Ir2Tl5 [C2/c] by r²SCAN -> DOS near E<sub>F</sub> (about ±0.4 eV) 0.487 states/eV per atom, G<sub>Hill</sub> 20.22 GPa, Young's modulus (Voigt–Reuss–Hill average) 54.59 GPa, polycrystalline Poisson's ratio ν (Hill average) 0.350, longitudinal acoustic velocity (polycrystalline average) 2.496 km/s, S-wave velocity of the polycrystalline material 1.199 km/s
Ca<sub>2</sub>MgCo<sub>2</sub> [Immm] by r²SCAN (remark: doubtful: it relaxed to a cell whose proportions differ from the given one's by over 8%) -> lowest ω<sub>opt</sub>(Γ) (< 0 if imaginary) -358.0 cm-1
Hf3Ti3Ir2 [R32] by r²SCAN -> ρ 12.66 g/cm^3, avg. NN distance r<sub>NN</sub> 2.653 Å, cell length a 7.241 Å, lattice parameter c 9.212 Å, mean bond length between the Hf site and its 14 nearest neighbours 3.017 Å
W2Pt3 [I4/mmm] by optB88-vdW -> average volume per atom 16 Å^3/atom
Cd<sub>3</sub>Hg<sub>3</sub>SSe<sub>5</sub> [P3m1] by M06-SX -> average volume per atom 28 Å^3/atom
MnAu8Cu2 [C2/m], +1.5% biaxial strain in the (100) plane by HSE06 -> DOS near E<sub>F</sub> (about ±0.4 eV) 0.244 states/eV per atom, spin polarisation near the Fermi level -1.60 %, maximum site-projected spin moment 4.489 Bohr magnetons
Mg2Zr2Sc [I4/mmm] by PBEsol -> lowest ω<sub>opt</sub>(Γ) (< 0 if imaginary) 92.27 cm-1
Hf<sub>3</sub>TiTa<sub>4</sub>Si<sub>4</sub> [Amm2], -3% axial strain along [010] at fixed cross-section by LDA -> DOS near E<sub>F</sub> (about ±0.4 eV) 0.495 states/eV per atom
Ti<sub>5</sub>Ir<sub>4</sub>Al [P4/mmm] by AM05+SOC -> DOS near E<sub>F</sub> (about ±0.2 eV) 1.107 states/eV per atom
FePt<sub>6</sub>Pd [Pmm2] by HSE06 -> net spin moment 0.8 μB per atom
IrGe [Pnma] by r²SCAN+SOC -> DOS near E<sub>F</sub> (about ±0.4 eV) 0.512 states/eV per atom
Cs2H2SSe [P-1], P-1 order with 0% unlike pairs by PET-OMAD-S (machine-learned potential) (remark: doubtful: a label or description may not fit the structure that was computed) -> average volume per atom 31 Å^3/atom
bismuth oxytelluride [I4/mmm], +2.4% equibiaxial strain in (100) by PET-OMAD-S (machine-learned potential) -> strain energy E<sub>s</sub> 7.509 meV per atom, average in-plane stress (tensile positive) 2.394 GPa
Sr<sub>2</sub>AgO<sub>2</sub>Br [R-3m] by r²SCAN -> electron effective mass m* 0.61 m_e
RbNaZnO<sub>2</sub> [C2/c] by r²SCAN -> m<sub>h</sub>* (harmonic average over directions) 1.619 m_e
VTaNbN<sub>3</sub> [P3m1], 6 GPa by revTPSS -> calculated band gap E<sub>g</sub> 0.0 eV
Tl<sub>2</sub>NiH<sub>4</sub> [I4/mmm] by LDA (remark: doubtful: it includes the strain energy of another functional's geometry) -> formation energy from the elements 0.2 eV atom⁻¹
uranium diantimonide [P4/nmm], under uniaxial strain of +1.5% in the [110] direction by HSE06 -> DOS near E<sub>F</sub> (about ±0.4 eV) 0.326 states/eV per atom, maximum site-projected spin moment 2.030 Bohr magnetons [measured: unstrained USb2 (P4/nmm): ordered moment 1.9 μB (single crystal, for U, elastic neutron scattering)]
Co<sub>3</sub>AgAl<sub>3</sub> [I4mm], with the lattice vectors of Co<sub>3</sub>AgCu<sub>3</sub> by PBEsol -> DOS near E<sub>F</sub> (about ±0.2 eV) 0.557 states/eV per atom, spin polarisation near the Fermi level -36.41 %, maximum site-projected spin moment 1.671 Bohr magnetons
face-centered cubic rhodium by PBEsol -> DOS near E<sub>F</sub> (about ±0.2 eV) 1.299 states/eV per atom, Fermi-surface average of v<sub>F</sub> 6.149 10⁵ m/s
HfTi<sub>3</sub>C<sub>2</sub>N<sub>2</sub> [Pmmm], +0.5% equibiaxial strain in (001) by r²SCAN -> cell length a 3.115 Å, b-axis length 4.364 Å, lattice parameter c 6.196 Å, ρ 7.377 g/cm^3, avg. NN distance r<sub>NN</sub> 2.160 Å, minimum first-shell distance around C 2.158 Å
Y<sub>3</sub>AlO<sub>6</sub> [R3], 3 GPa by PBEsol -> average volume per atom 12 Å^3/atom
Cu4AgAl5 [P4/mmm] by r²SCAN (remark: without LO-TO splitting) -> highest phonon wavenumber at q = 0 (without LO–TO splitting) 287 cm-1
Ru<sub>4</sub>IrRh<sub>3</sub>Co<sub>6</sub> [Pm] by r²SCAN -> net spin moment 1.0 μB per atom